DFT results

1. MnS5F in P1: DFT-LDA theoretical band gap 0.00 eV
2. cubic zinc dioxide, titanium substitutional on zinc, 1 in 8: PBE0 theoretical widest gap near the Fermi level 3.582 eV, theoretical gap between filled and empty levels 3.582 eV [lab value: ZnO2 (Pa-3): band gap 4.5 eV (nanostructure, optical measurement)]
3. rhombohedral Ba<sub>4</sub>IrO<sub>6</sub> in R-3c, cesium substitutional on barium (8-fold site), 1 in 16: r²SCAN net spin moment of the cell 5 μB, largest spin moment on one atom 0.683 μB
4. Ge5Si4C in R3m, (11-20) surface, 5.7 Å film: HISS (remark: doubtful: it includes the strain energy of another functional's geometry) surface energy 1.00 J/m2
5. hexagonal La<sub>3</sub>Co<sub>3</sub>Sb in P6<sub>3</sub>/m, (0001) facet, 4.2 Å film: GGA-PBEsol surface energy 0.96 J/m2
6. monoclinic SrGe<sub>2</sub>I<sub>5</sub>Br in Cm: r2SCAN+rVV10 mean distance from Br to its 3 nearest neighbours 2.852 Å, mean distance from I to its 3 nearest neighbours 3.112 Å
7. cubic NaBa<sub>4</sub>Ta<sub>3</sub>O<sub>12</sub> in Im-3m: HSE volume 14.2 Å³/atom
8. monoclinic PbCdSn<sub>2</sub>Te<sub>4</sub> in C2/m, (010) facet, 11.1 Å film: r²SCAN mean distance to the nearest neighbour 2.932 Å, distance between the film's outermost nuclei 9.257 Å, shortest distance between two atoms 2.756 Å